{"compound": "B1 Fe3", "space_group": "Pnma, #62", "system": "under biaxial strain of -1% in the (010) plane", "method": "PET-OMat-S (machine-learned potential)", "volume [Å³/atom]": 9.6}
{"compound": "Pt2Si3", "space_group": "P63/mmc", "method": "M06-SX", "density of states within about 0.2 eV of the Fermi level [states/eV per atom]": 0.193}
{"compound": "Zr2Mo3WO16", "space_group": "P1", "system": "+0.5% biaxial strain in the (001) plane", "method": "DFT (PBEsol)", "calculated smallest direct gap [eV]": 3.019}
{"compound": "ordered Cd₀.₂₅Hg₀.₂₅Zn₀.₅Se₀.₁₂₅S₀.₈₇₅", "space_group": "Pm, #6", "system": "+1.5% shear, axes [010] and [001]", "method": "DFT (PBEsol)", "hole mass (harmonic mean over directions) [m_e]": 0.251, "energy relative to the unstrained cell [meV/atom]": 0.274, "shear stress [GPa]": 0.256}
{"compound": "Mo1 Se4 Te2 V2", "space_group": "P6̄m2, #187", "method": "rev-vdW-DF2", "volume [Å³/atom]": 22.3}
{"compound": "MgLa2Co2", "space_group": "Cmmm", "system": "+2.4% uniaxial strain along [001]", "method": "r2SCAN meta-GGA", "density of states within about 0.2 eV of the Fermi level [states/eV per atom]": 0.726, "spin polarisation near the Fermi level [%]": -22.39, "largest spin moment on one atom [μB]": 1.364}
{"compound": "K4Ag3AuZr2S8", "space_group": "C2", "system": "-0.8% uniaxial strain along [001]", "method": "HSE06 hybrid DFT", "calculated band gap [eV]": 2.65}
{"compound": "Rb3NbO4", "space_group": "I-42m", "system": "+3% biaxial strain in the (100) plane", "method": "DD-r2SCANH", "calculated smallest direct gap [eV]": 6.712}
{"compound": "cubic perovskite SrFeO₃", "system": "under biaxial strain of +1% in the (001) plane", "method": "r2SCAN meta-GGA", "net magnetic moment [μB/atom]": 0.79, "expt.": "unstrained SrFeO3 (Pm-3m): saturation moment per atom 0.7 μB (in a saturating field, 4 K, pulsed-field magnetization along [111])"}
{"compound": "C2 Pt1 U2", "space_group": "I4/mmm, #139", "method": "r2SCAN meta-GGA", "remark": "doubtful", "lowest optical phonon at the zone centre (negative if imaginary) [cm⁻¹]": 94.59}
{"compound": "ordered CdHf₀.₅Ti₀.₅O₃", "space_group": "R3, #146", "method": "N12", "calculated band gap [eV]": 3.21}
{"compound": "Ag3 Co4", "space_group": "R3̄m, #166", "method": "r2SCAN meta-GGA", "volume [Å³/atom]": 13.7}
{"compound": "Fe1 Mn4 Pt4", "space_group": "I4/mmm, #139", "method": "DFT (PBEsol)", "remark": "doubtful", "net magnetic moment [μB/atom]": 0.55}
{"compound": "Br1 I5 Tl2 V1", "space_group": "I4mm, #107", "method": "MGGAC", "largest spin moment on one atom [μB]": 1.352}
{"compound": "MoAu5", "space_group": "Cmmm", "method": "SevenNet-l3i5 (machine-learned potential)", "remark": "not the ground state", "bulk modulus [GPa]": 140}
{"compound": "Cd3Hg2Zn3S8", "space_group": "P3m1", "system": "-1% uniaxial strain along [0001]", "method": "DFT (PBEsol)", "mean electron effective mass [m_e]": 0.09}
{"compound": "Cd4 Hg2 S3 Se3", "space_group": "P3m1, #156", "system": "at a pressure of 2 GPa", "method": "HSE06 hybrid DFT", "calculated smallest direct gap [eV]": 1.035}
{"compound": "CdBr2", "system": "sheet, +1% uniaxial strain in its plane, at right angles to a shortest lattice vector", "method": "r2SCAN meta-GGA", "remark": "without LO-TO splitting", "highest zone-center phonon frequency [cm-1]": 179}
{"compound": "Co1 La3 Mg3 Pd2", "space_group": "P6̄2m, #189", "method": "r2SCAN meta-GGA", "calculated band gap [eV]": 0.00}
{"compound": "Al4 As4 Bi3 In3", "space_group": "R3m, #160", "method": "SevenNet-0 (machine-learned potential)", "bulk modulus [GPa]": 42}
{"compound": "O2 Se1", "space_group": "Pmc2₁, #26", "system": "under biaxial strain of +2% in the (010) plane, other dimensions fixed", "method": "DFT-LDA", "hole mass (harmonic mean over directions) [m_e]": 2.003, "energy relative to the unstrained cell [meV/atom]": 2.493, "mean in-plane stress, positive in tension [GPa]": 1.730}
{"compound": "Al1 Ni2 V1", "space_group": "Fm3̄m, #225", "method": "PET-OMat-S (machine-learned potential)", "volume [Å³/atom]": 12.1}
{"compound": "Ir1 Pd1 Ti6", "space_group": "Pm3̄, #200", "method": "SevenNet-l3i5 (machine-learned potential)", "remark": "without LO-TO splitting", "highest zone-center phonon frequency [cm-1]": 290}
{"compound": "C1 Si7", "space_group": "P4̄m2, #115", "method": "r2SCAN meta-GGA", "density of states within about 0.2 eV of the Fermi level [states/eV per atom]": 0.025, "shear modulus (Hill average) [GPa]": 78.09, "Young's modulus (Hill average) [GPa]": 189.8, "elastic constant C11 [GPa]": 215.8, "elastic constant C12 [GPa]": 43.94, "elastic constant C13 [GPa]": 70.53}